Calculated properties

[r2SCAN+U] La2FeGeO6 [P-1]: bulk modulus = 165 GPa
[DFT (r2SCAN)] PdAu2Ga3 [Pmc2_1]: resistivity times mean free path along worst axis = 37.7 ×10⁻¹⁶ Ω m²
[r2SCAN+rVV10] PbCdGe2Cl8 [P-1]: electron effective mass = 0.75 m_e
[DFT (r2SCAN)] La2AuO4 [Cmce]: elastic constant (C11) = 157 GPa, elastic constant (C12) = 61.4 GPa, elastic constant (C13) = 62.0 GPa, elastic constant (C22) = 265 GPa, elastic constant (C23) = 117 GPa, elastic constant (C33) = 266 GPa
[DFT (r2SCAN)] α-potassium bifluoride: volume = 13.3 Å³/atom [experiment: volume = 13.68 Å³/atom (diffraction)]
[DFT (r2SCAN)] Ag2HgSiS4 [Pmn21]: hole mass (along a) = 0.54 m_e, hole mass (along b) = 1.4 m_e, hole mass (along c) = 2.2 m_e
[DFT (r2SCAN)] LaNiGe2 [Cmcm] (remark: metallic, and in good metals electrons carry most of the heat): electronic thermal conductivity by Wiedemann Franz at 300 K = 29 W/(m K), bulk over shear modulus = 1.80, longitudinal sound speed = 4.88 km/s, transverse sound speed = 2.76 km/s, mean sound speed = 3.07 km/s, Debye temperature = 340 K, minimum lattice thermal conductivity = 0.80 W/(m K)
[DFT (r2SCAN)] ZrAuIn [F-43m]: volume = 22.5 Å³/atom
[DFT (r2SCAN)] Ti10Si7 [P-31m]: mean Bader basin volume (Ti) = 10.9 Å³, mean Bader basin volume (Si) = 21.3 Å³
[r2SCAN+rVV10] Sr5Sb4 [Cmce]: electrons per atom (filled shells, Sb 5s) = 1.8, band centre from the valence band top (filled shells, Sb 5s) = -8.57 eV, electrons per atom (filled shells, Sb 5p) = 4.7, band centre from the valence band top (filled shells, Sb 5p) = -1.71 eV
[DFT (r2SCAN)] BaAlNbO5 [C2/c]: electron density of states mass = 5.9 m_e, effective density of conduction states at 300 K = 3.6e+20 per cm³, distance to the next conduction band = 0.02 eV, hole mass = 2.4 m_e, hole density of states mass = 4.4 m_e, effective density of valence states at 300 K = 2.4e+20 per cm³
[r2SCAN+rVV10] C10H7BrN2O2 [P-1]: elastic constant (C44) = 5.1 GPa, elastic constant (C55) = 7.9 GPa, elastic constant (C66) = 10.3 GPa, elastic constant (C14) = -0.5 GPa, elastic constant (C15) = 1.1 GPa, elastic constant (C16) = -9.3 GPa
[DFT (r2SCAN)] HoPtSn [P-62m] (remark: 4f levels left out): calculated band gap with spin-orbit coupling = 0.00 eV
[DFT (r2SCAN)] Ta3NbGa2C2 [P3m1]: interband ε2 (0.5 eV) = 28, interband ε2 (0.75 eV) = 25, interband ε2 (1 eV) = 23, interband ε2 (1.25 eV) = 22, interband ε2 (1.5 eV) = 22, interband ε2 (2 eV) = 16
[r2SCAN+U] NiTe2O5 [Pnma]: mean Bader charge (Ni) = 1.38 e, mean Bader charge (Te) = 2.40 e, mean Bader charge (O) = -1.24 e
[r2SCAN+rVV10] Ba2IrAuN [P4/mmm]: reflectance (450 nm) = 37 %, reflectance (550 nm) = 43 %, reflectance (633 nm) = 42 %, reflectance (650 nm) = 41 %
[r2SCAN+rVV10] K4NaPa3Se8 [R-3m]: magnetic moment = 0.25 μB/atom
[DFT (r2SCAN)] Ra2ScAmO6 [Fm-3m]: nearest neighbours (Sc–O) = 2.13 Å, nearest neighbours (Am–O) = 2.14 Å, nearest neighbours (Ra–O) = 3.02 Å
[DFT (r2SCAN)] YSc3Se6 [P2_1/m]: elastic constant (C46) = 1.4 GPa
[r2SCAN+rVV10] C5H5N2NaO4 [P-1]: gap slope with pressure = -83.6 meV/GPa, calculated gap slope with log volume = 1.67 eV, calculated least direct gap slope with log volume = 0.56 eV, hydrostatic bulk modulus = 19.9 GPa
[DFT (r2SCAN)] Sc2Zn6Si3 [P-62m]: plasma frequency = 2.22 eV, rms Fermi velocity = 3.91 ×10⁵ m/s, resistivity times mean free path = 41.7 ×10⁻¹⁶ Ω m², lowest plasma frequency = 2.07 eV, highest plasma frequency = 2.48 eV, resistivity times mean free path along best axis = 34.5 ×10⁻¹⁶ Ω m²
[r2SCAN+rVV10] C8H12N2O4 [P-1]: electrons per atom (filled shells, C 2p) = 2.6, band centre from the valence band top (filled shells, C 2p) = -4.73 eV, electrons per atom (filled shells, H 1s) = 0.6, band centre from the valence band top (filled shells, H 1s) = -5.07 eV, electrons per atom (filled shells, O 2p) = 4.7, band centre from the valence band top (filled shells, O 2p) = -3.14 eV
[DFT (r2SCAN)] Mg3Ir [Pnma]: formation energy = -0.33 eV/atom
[DFT (r2SCAN)] NbPt2Be [P4/mmm]: states at the Fermi level per eV per atom of its element (Nb 4d) = 0.82, states at the Fermi level per eV per atom of its element (Pt 5d) = 0.27
[r2SCAN+rVV10 shifted to the HSE06 gap] ZnSiSb2 [I-42d]: refractive index at long wavelengths = 3.62, electronic permittivity = 13.1, refractive index at 589 nm = 5.30, birefringence at long wavelengths = 0.031, birefringence at 589 nm = 0.136, onset of direct absorption at 1 per μm = 1.51 eV
[DFT (r2SCAN)] La4FeRu3As4O4 [P-4m2]: largest spin moment within a sphere = 2.70 μB
[DFT (r2SCAN)] K2Zn3RhF12 [C2/m]: plasma frequency = 0.48 eV, rms Fermi velocity = 0.82 ×10⁵ m/s, resistivity times mean free path = 225 ×10⁻¹⁶ Ω m², lowest plasma frequency = 0.18 eV, highest plasma frequency = 0.60 eV, resistivity times mean free path along best axis = 155 ×10⁻¹⁶ Ω m²
[r2SCAN+rVV10 shifted to the HSE06 gap] ZnN4H8Cl2 [C2/m]: refractive index at 589 nm (along b) = 1.71, refractive index at 589 nm (at 28° from c) = 1.73, refractive index at 589 nm (at 12° from a) = 1.79
[r2SCAN+rVV10] Cs4RuO4 [C2/m]: elastic constant (C46) = -2.6 GPa
[DFT (r2SCAN)] Sr2Rh4SbAs3 [P-4m2]: volume = 19.6 Å³/atom
[hybrid DFT (HSE06)] vanadium pentoxide [Pnma]: calculated band gap = 3.56 eV [experiment: V2O5 (orthorhombic layered (Pmmn)): optical gap = 2.3 eV (single crystal, 300 K, transmission EELS)]
[r2SCAN+rVV10] SrLaSbTe [R3m]: quadrupole coupling size (La) = 7.06 MHz, highest NQR line (La) = 1.51 MHz, field gradient Vzz (Sb) = 2.80 ×10²¹ V/m², field gradient's asymmetry (Sb) = 0.00, quadrupole coupling size (Sb) = 36.7 MHz, highest NQR line (Sb) = 11.0 MHz